Simulation summary

According to PBE, half-Heusler ZrCoAs has a calculated band gap of 1.21 eV. In experiments on InP (P63mc), the band gap is 1.42 eV (nanostructure, 300 K, photoluminescence). According to PBE, wurtzite indium monophosphide has a calculated band gap of 0.50 eV. According to AM05, GaAl₃S₄ (I4̄2m) has a calculated band gap of 0.00 eV. At the PBE level, rock salt tin monophosphide (+1.5% uniaxial strain along [001]) shows a calculated band gap of 0.00 eV.